Crystal & Symmetry & Theory & Result & expt. \\
\hline
gallium monophosphide & - & PET-OMat-S (machine-learned potential) & formation energy from the elements -0.4 eV per atom & formation enthalpy = -103.2 kJ/mol (298 K, tin solution calorimetry) \\
ordered Ge$_{1.5}$Sn$_{1.5}$N$_4$ & R-3m & PBEsol & minimum optical phonon frequency ω$_{min}$ at the Γ point (imaginary modes negative) 92.09 cm⁻¹ & - \\
Cu$_3$Pt & Fm-3m & PBE & near-Fermi-level density of states (DOS, window half-width ≈ 0.2 eV) 0.325 states/eV per atom; average band velocity magnitude at E$_F$ 7.559 10⁵ m/s; Drude plasma energy ħω_p averaged over directions 6.398 eV; mean ρ$_0$ × λ over crystal directions 9.326 10⁻¹⁶ Ω m² & - \\
Hf$_3$Zr$_3$CN$_5$ & Cm & PBE & volume per atom 12 A^3/atom & - \\